{"compound": "PbSe", "space_group": "Cmcm", "system": "sheet, 3 layers", "method": "rev-vdW-DF2", "E_vac − E_VBM [eV]": 4.63}
{"compound": "(111)-oriented fluorite CdF2 surface", "space_group": "Fm-3m", "system": "15.8 Å film", "method": "GGA-PBEsol", "E_vac − E_VBM [eV]": 8.29, "experiment": "CdF2 (Fm-3m): ionisation energy = 11.7 eV (photoemission threshold, UPS)"}
{"compound": "Li2PdO2", "space_group": "Immm", "system": "(010) surface, 3.8 Å film", "method": "GGA-PBE", "E_vac − E_VBM [eV]": 3.81}
{"compound": "brucite MgH2O2", "space_group": "P-3m1", "system": "sheet, 5 layers", "method": "r2SCAN+D4", "E_vac − E_VBM [eV]": 4.75}
{"compound": "(010)-oriented ordered Ge0.5SiSn0.5C surface", "space_group": "Cm", "system": "3.4 Å film", "method": "GGA-PBE", "E_vac − E_VBM [eV]": 4.89}
{"compound": "Bi2Te3", "space_group": "R-3m", "system": "free-standing 2D crystal, 3 layers", "method": "PBE+D3", "E_vac − E_VBM [eV]": 4.92, "experiment": "Bi2Te3 (R-3m): ionisation energy = 5.3 eV (photoemission threshold)"}
{"compound": "(11-20)-oriented SrHfCO surface", "space_group": "R3m", "system": "6.9 Å film", "method": "GGA-PBE", "E_vac − E_VBM [eV]": 2.86}
{"compound": "(100)-oriented ordered Ga0.2Al0.8P surface", "space_group": "Imm2", "system": "5.8 Å film", "method": "GGA-PBE", "E_vac − E_VBM [eV]": 5.55}
{"compound": "(11-20)-oriented ordered KCd0.5Zn0.5Bi surface", "space_group": "P-6m2", "system": "4.8 Å film", "method": "HSE", "E_vac − E_VBM [eV]": 3.90}
{"compound": "MoSeTe", "space_group": "P3m1", "system": "free-standing 2D crystal, 1 layer", "method": "SCAN", "remark": "doubtful", "E_vac − E_VBM [eV]": 5.67}
{"compound": "diamond-cubic Ge", "space_group": "Fd-3m", "system": "(111) surface, 10.0 Å film, hydrogen-capped", "method": "GGA-PBE", "E_vac − E_VBM [eV]": 4.54}
{"compound": "PtSeTe", "space_group": "P3m1", "system": "(11-20) surface, 3.9 Å film", "method": "GGA-PBEsol", "E_vac − E_VBM [eV]": 4.41}
{"compound": "(11-20)-oriented ordered Mg0.5Zn0.5O surface", "space_group": "P3m1", "system": "8.2 Å film", "method": "BLYP", "E_vac − E_VBM [eV]": 5.50}
{"compound": "GaSe", "space_group": "P-6m2", "system": "free-standing 2D crystal, 3 layers", "method": "PBE+D3(BJ)", "E_vac − E_VBM [eV]": 5.28, "experiment": "GaSe (P-6m2): ionisation energy = 5.4 eV (ultraviolet photoemission in ultrahigh vacuum)"}
{"compound": "(110)-oriented rock-salt LiCl surface", "system": "19.7 Å film", "method": "GGA-PBEsol", "E_vac − E_VBM [eV]": 6.68}
{"compound": "Hf2TiSe6", "space_group": "C2/m", "system": "free-standing 2D crystal, 1 layer", "method": "rev-vdW-DF2", "E_vac − E_VBM [eV]": 5.47}
{"compound": "HfO2", "system": "(001)-oriented slab, about 8 Å thick, with Zr for the outermost Hf", "method": "RPBE", "E_vac − E_VBM [eV]": 4.89}
{"compound": "(11-20)-oriented ordered InP0.4As0.2Sb0.4 surface", "space_group": "R3m", "system": "8.7 Å film", "method": "HSE03", "E_vac − E_VBM [eV]": 5.13}
{"compound": "(11-20)-oriented Cs2PtC2 surface", "space_group": "P-3m1", "system": "11.5 Å film", "method": "HSE06@PBE", "E_vac − E_VBM [eV]": 2.58}
{"compound": "Cr2AsPS8", "system": "free-standing 2D crystal", "method": "LAK", "E_vac − E_VBM [eV]": 6.38}
{"compound": "(110)-oriented GaP surface", "system": "5.8 Å film", "method": "PBEsol+D3(BJ)", "E_vac − E_VBM [eV]": 5.36, "experiment": "ionisation energy = 5.95 eV ((110) face)"}
{"compound": "SrH2", "space_group": "Fm-3m", "system": "(111) surface, 16.9 Å film", "method": "HSE06@PBE", "E_vac − E_VBM [eV]": 4.62}
{"compound": "(110)-oriented zinc-blende Si0.5Ge0.5 surface", "space_group": "F-43m", "system": "9.8 Å film, hydrogen-capped", "method": "GGA-PBEsol", "E_vac − E_VBM [eV]": 4.47}
{"compound": "GaAl2SbAs2", "space_group": "I-4m2", "system": "(100) surface, 6.3 Å film", "method": "r²SCAN", "E_vac − E_VBM [eV]": 5.13}
{"compound": "(100)-oriented YTaO4 surface", "space_group": "I-4m2", "system": "6.0 Å film", "method": "GGA-PBEsol", "E_vac − E_VBM [eV]": 5.67}
{"compound": "(110)-oriented elpasolite-type Cs2AgInF6 surface", "system": "9.6 Å film", "method": "GGA-PBEsol", "E_vac − E_VBM [eV]": 6.03}
{"compound": "Pb3SSeTe", "space_group": "P3m1", "system": "(11-20) surface, 10.9 Å film", "method": "r²SCAN", "E_vac − E_VBM [eV]": 4.67}
{"compound": "(110)-oriented CdO surface", "space_group": "F-43m", "system": "5.4 Å film", "method": "PBE+SOC", "E_vac − E_VBM [eV]": 5.27}
{"compound": "(11-20)-oriented ordered Sc0.5Al0.5N surface", "space_group": "P3m1", "system": "5.0 Å film", "method": "DFT-LDA", "E_vac − E_VBM [eV]": 4.61}
{"compound": "GeSi5", "space_group": "Imm2", "system": "(010) surface, 5.8 Å film, hydrogen-capped", "method": "GGA-PBE", "E_vac − E_VBM [eV]": 4.73}
{"compound": "(100)-oriented CaCdF4 surface", "space_group": "Pmmn", "system": "5.8 Å film", "method": "PBE0@PBE", "E_vac − E_VBM [eV]": 8.91}
{"compound": "SnO2", "system": "(100)-oriented slab, about 12 Å thick", "method": "HSE", "E_vac − E_VBM [eV]": 9.23}